* CrSeTe (space group P3m1, #156), +0.75% shear strain between [0001] and [11-20]: optB88-vdW total magnetic moment per atom 0.8 Bohr magnetons per atom
* Rh3Co7 (space group P3m1, #156): DFT (LDA) total magnetic moment per atom 1.2 Bohr magnetons per atom
* Cr2Br5 (space group C2/c, #15): WC total magnetic moment per atom 1.0 Bohr magnetons per atom
* MnPd2 (space group Pnma, #62): DFT (PBEsol) total magnetic moment per atom 0.0 Bohr magnetons per atom
* PdNi2 (space group I4/mmm, #139), spins ferromagnetic: WC total magnetic moment per atom 0.5 Bohr magnetons per atom
* Li2EuTa2O7 (space group I4/mmm): PBE+U total magnetic moment per atom 0.6 Bohr magnetons per atom
* VNbO4 (space group P21/c), spins ferromagnetic: DFT (PBE) total magnetic moment per atom 0.3 Bohr magnetons per atom
* Fe5Pt3Ni4 (space group Pm, #6), +2.4% biaxial strain in the (001) plane: DFT (PBEsol) total magnetic moment per atom 1.5 Bohr magnetons per atom
* TiNiAl2 (space group Fm-3m, #225), at 4.5 GPa: DFT (PBEsol) (remark: doubtful) total magnetic moment per atom 0.0 Bohr magnetons per atom
* Ca4Fe3C5 (space group C2/m): DFT (PBE) total magnetic moment per atom 0.4 Bohr magnetons per atom
* IrFe3 (space group Cmmm, #65), at 4 GPa: DFT (PBEsol) total magnetic moment per atom 2.0 Bohr magnetons per atom
* HfTi2VO8 (space group Imm2, #44): DFT (r2SCAN) total magnetic moment per atom 0.1 Bohr magnetons per atom
* C14 Laves phase NbCo2: DFT (PBEsol) total magnetic moment per atom 0.3 Bohr magnetons per atom
* CuAuO2 (space group R-3m, #166), at 8 GPa: DFT (r2SCAN) total magnetic moment per atom 0.4 Bohr magnetons per atom
* GdYN2 (space group P-6m2), at 5 GPa: AM05+U total magnetic moment per atom 1.8 Bohr magnetons per atom
* sarcopside-type Ni3P2O8, at 9 GPa: DFT (r2SCAN) total magnetic moment per atom 0.5 Bohr magnetons per atom
* MgNiB (space group P6222, #180): DFT (PBE) total magnetic moment per atom 0.0 Bohr magnetons per atom
* VMoO5, sheet, -1% uniaxial strain in its plane, at right angles to a shortest lattice vector: HSE03 (remark: doubtful) total magnetic moment per atom 0.1 Bohr magnetons per atom
* Ti2Cl3Br3, atomically thin sheet: DFT (PBE) total magnetic moment per atom 0.2 Bohr magnetons per atom
* C14 ScFe2 (space group P63/mmc, #194), +2% biaxial strain in the (0001) plane: DFT (PBEsol) total magnetic moment per atom 0.9 Bohr magnetons per atom [lab value: ScFe2 (P63/mmc): net moment 0.773 μB/atom (at 4 K, from magnetisation isotherms, on a powder)]
* CrMnV2O7 (space group C2, #5): DFT (PBEsol) total magnetic moment per atom 0.8 Bohr magnetons per atom
* Mn6ZnSnC2 (space group P4/mmm, #123): WC total magnetic moment per atom 0.8 Bohr magnetons per atom [lab value: MnSn0.166667Zn0.166667C0.333333 (alloy, Pm-3m): saturation moment per atom 0.192 μB (1.8 K, isothermal magnetization M(H))]
* MnCoPd2 (space group Pmmm, #47): WC total magnetic moment per atom 1.6 Bohr magnetons per atom
* CuVSSe (space group Pmm2, #25), -1% biaxial strain in the (001) plane: DFT (PBEsol) total magnetic moment per atom 0.5 Bohr magnetons per atom
* CdSnCu2O4 (space group C2, #5): hybrid DFT (HSE06) total magnetic moment per atom 0.1 Bohr magnetons per atom
* PtNi3 (space group Pm-3m, #221), on the lattice of MnNi3: DFT (PBE) (remark: doubtful) total magnetic moment per atom 0.5 Bohr magnetons per atom [lab value: unstrained PtNi3 (Cu3Au type, Pm-3m): saturation moment per atom 0.415 μB (0 K, ordered state)]
* CoFe (space group Cmmm, #65), at 4 GPa: DFT (PBE) total magnetic moment per atom 2.2 Bohr magnetons per atom [lab value: CoFe (Pm-3m) at ambient pressure: saturation moment per atom 2.4 μB (nearly complete atomic order)]
* trirutile-type Li2MoF6 (space group P42/mnm): DFT (PBEsol) total magnetic moment per atom 0.2 Bohr magnetons per atom
* CsRb2NiF6 (space group R-3, #148): DFT (r2SCAN) total magnetic moment per atom 0.1 Bohr magnetons per atom
* Gd2CF2 (space group P-3m1, #164): DFT (PBEsol) total magnetic moment per atom 2.8 Bohr magnetons per atom
* MoCrSi2 (space group P21, #4), -0.8% biaxial strain in the (001) plane: DFT (PBE) (remark: doubtful) total magnetic moment per atom 0.3 Bohr magnetons per atom
* FePO3 (space group R3m), -1.5% biaxial strain in the (0001) plane: PBE+U total magnetic moment per atom 0.0 Bohr magnetons per atom